Computed values

Task: estimate the DFT-PBEsol result for the (11-20) surface of CoAg (R-3m) (4.0 Å film).
Answer: WF 4.49 eV

Q: What does DFT-PBE give for GaAl2N3 (Cm)?
A: The mean separation ⟨d⟩ between gallium and its 4 closest neighbors is 1.966 Å.

Task: estimate the DFT (LDA) result for bismuth substituting for germanium (Bi_Ge) (site 2 of 2) in trigonal ScGe2SbTe5 (P3m1) (substitution level 1/8) (remark: doubtful: it includes the strain energy of another functional's geometry).
Answer: substitution energy E_sub 0.54 eV

Q: What does rev-vdW-DF2 give for monoclinic ordered Sn0.5Ge0.5Se0.25S0.5Te0.25 (Pm)?
A: The V/N is 25.9 A^3/atom.

Q: What does DFT-PBEsol give for the (001) surface plane of pyrite-type PdSe2 (12.5 Å slab) (remark: doubtful: it includes the strain energy of another functional's geometry)?
A: The γ_surf is 0.47 J/m2.

Q: What does DFT-PBEsol give for the (010) surface plane of monoclinic ordered In0.5Ga0.25Al0.25P (Cm) (6.0 Å slab)?
A: The calculated Eg^dir is 0.622 eV.

Task: estimate the PBE+D3(BJ) result for a neutral missing sulfur atom (V_S) (site 1 of 3) in monoclinic MoSSe (Cm) (27-atom supercell).
Answer: mean outward NN displacement Δr around the defect -0.011 Å and displacement d_max of the most displaced host atom 0.069 Å

Task: estimate the PET-OMat-S+D3(BJ) (machine-learned potential) result for a nanosheet of monoclinic In6Se5S (Cm) (2-layer slab).
Answer: energy of cleavage 0.32 J/m2

Q: What does DFT (LDA) give for the (001) surface plane of B1 NaF (9.0 Å slab)?
A: The EA is 1.21 eV.

Task: estimate the DFT-PBEsol result for KBe2BO3F2 (R32).
Answer: length of lattice vector a 4.428 Å and c lattice constant 18.87 Å
Experimentally, it has a = 4.427, c = 18.744 Å (diffraction).

Task: estimate the revPBE+D3(BJ) result for a neutral P vacancy (site 2 of 2) in Al6P3As2Sb (C2) (36-atom cell, from the pure elements) (remark: doubtful: it includes the strain energy of another functional's geometry).
Answer: defect formation energy 4.22 eV

Q: What does DFT-PBE give for TaNbW2Mo2 (Amm2)?
A: The calculated E_gap is 0.00 eV.

Task: estimate the PBE+D3(BJ) result for monoclinic GeP (C2/m).
Answer: electron effective mass 0.26 mₑ

Q: What does GFN1-xTB (tight binding) give for zinc blende GeC (F-43m)?
A: The bulk modulus K is 159 GPa.

Q: What does DFT-PBE give for the (110) surface plane of cubic Li2PdGa (F-43m) (12.8 Å slab)?
A: The calculated E_gap is 0.00 eV.

Task: estimate the DFT-r2SCAN result for Ga substituting for Zn (10-fold site) in Lu2Zn17 (R-3m) (1 in 34) (remark: doubtful: it includes the strain energy of another functional's geometry).
Answer: substitution energy E_sub 0.27 eV